Computed values

| crystal | space group | case | theory | remark | result | experiment |
|---|---|---|---|---|---|---|
| Ti₂Ru₃IrAl₂ | P4/mmm, no. 123 | - | OFR2 | - | atomic volume 13.8 Å³/atom | - |
| SiGe7 | P3m1 | - | HSE06 | - | computed band gap 0.69 eV | - |
| Co₂NiCu₃Sn₆ | R3̄, no. 148 | - | PBEsol | - | density of electronic states g(E) within roughly 0.4 eV on either side of the Fermi level 0.562 states/eV per atom | - |
| MgPt₂Ni | Cmmm, no. 65 | sheared by +4.5% between the [010] and [100] axes | r2SCAN | without LO-TO splitting | highest phonon wavenumber at q = 0 (without LO–TO splitting) 343 cm-1 | - |
| YVO₄ (yttrium vanadate) | I4₁/amd, no. 141 | ε_biax = -4.5% in the (001) plane, all other strains zero | TM | - | computed Eg^dir 3.069 eV | unstrained YVO4 (zircon, I41/amd): band gap = 3.8 eV (single crystal, optical absorption and reflectance) |
| InGa2Sb3 | Imm2 | - | PET-OMat-S (machine-learned potential) | - | VRH shear modulus G 23.33 GPa; modulus of elasticity (Hill average) 58.90 GPa; Hill-averaged Poisson ratio 0.262; empirically estimated Vickers hardness 3.523 GPa; polycrystalline P-wave velocity 3.679 km/s; aggregate shear-wave velocity VS 2.089 km/s | - |
| AuAg2Zn | I-4m2 | on the lattice of AuCu2Zn | LAK | - | density of electronic states g(E) within roughly 0.2 eV on either side of the Fermi level 0.240 states/eV per atom; average electron speed at the Fermi level 13.91 10⁵ m/s | - |
| BaYZn₄ | Immm, no. 71 | same cell size and shape as CaYZn₄ | HISS | - | density of electronic states g(E) within roughly 0.2 eV on either side of the Fermi level 0.550 states/eV per atom | - |
| LiO (dilithium peroxide) | P4₂/mnm, no. 136 | - | HSE06 | - | unit cell dimension a 4.772 Å; unit cell dimension c 3.411 Å; D_calc 1.962 g/cm3; mean nearest-neighbor separation 1.699 Å | LiO (P63/mmc): density = 2.297 g/cm³ |
| Ta3PdZn2 | P4/mmm | - | HSE06 | - | atomic volume 16.0 Å³/atom | - |
| TaMoRu₂Au₂ | Amm2, no. 38 | - | HSE06 | doubtful: the cell and its end members may not have kept one structure | enthalpy of mixing ΔH_mix from the I4mm end members TaRuAu and MoRuAu 18.47 meV atom⁻¹ | - |
| Sr₂SeF₂ | I4/mmm, no. 139 | - | PBEsol | without LO-TO splitting | highest phonon wavenumber at q = 0 (without LO–TO splitting) 318 cm-1 | - |
| TlBr₂I | C2/m, no. 12 | - | LDA | - | atomic volume 32.4 Å³/atom | - |
| BaMg₃O₄ | Pm3̄m, no. 221 | - | r²SCAN+D4 | doubtful | directional harmonic mean hole mass ⟨1/mh*⟩⁻¹ 0.632 m0 | - |
| BeAg2PbSe4 | I-4 | - | PBEsol | - | C44 21.00 GPa; Hill-averaged Poisson ratio 0.370; polycrystalline P-wave velocity 3.512 km/s; aggregate shear-wave velocity VS 1.594 km/s; Debye temperature (elastic) 184.2 K | - |
| CsTiO₆I | P312, no. 149 | - | LDA | - | average high-frequency dielectric constant 3.577; orientationally averaged refractive index in the long-wavelength limit 1.891; birefringence n∥ − n⊥ relative to the optic axis -0.381 | - |
| RbCdClBr₂ | P2₁/m, no. 11 | +1.5% biaxial strain parallel to (001) | r2SCAN | - | unit cell dimension a 8.803 Å; unit-cell edge length b 4.329 Å; unit cell dimension c 8.865 Å; D_calc 3.940 g/cm3; mean nearest-neighbor separation 2.751 Å; minimum first-shell coordination distance d_min of Br 2.754 Å | - |
| Sc₂Zr₂O₇ | Fd3̄m, no. 227 | - | PBEsol | - | bulk modulus B0 175 GPa | - |
| SnPbSi | P3̄m1, no. 164 | same cell size and shape as SnGeSi | MACE-MPA-0 (machine-learned potential) | without LO-TO splitting | highest phonon wavenumber at q = 0 (without LO–TO splitting) 422 cm-1 | - |
| Be₃MgCd₂Se₆ | C2, no. 5 | - | PET-MAD-S 1.6 (machine-learned potential) | - | aggregate shear-wave velocity VS 2.457 km/s; Debye temperature (elastic) 291.0 K | - |
| Y2LuRu2In | I4/mmm | - | PET-MAD-S 1.6 (machine-learned potential) | - | formation enthalpy -0.52 eV/atom | - |
| HfTaNb₂C₂ | P3m1, no. 156 | same cell size and shape as TiTaNb₂C₂ | HSE06 | - | computed band gap 0.00 eV | - |
| SrPdPt2O6 | Cmmm | - | PBEsol | without LO-TO splitting | highest phonon wavenumber at q = 0 (without LO–TO splitting) 659 cm-1 | - |
| Bi2VSbO8 | I-4 | - | PBEsol | without LO-TO splitting | highest phonon wavenumber at q = 0 (without LO–TO splitting) 774 cm-1 | - |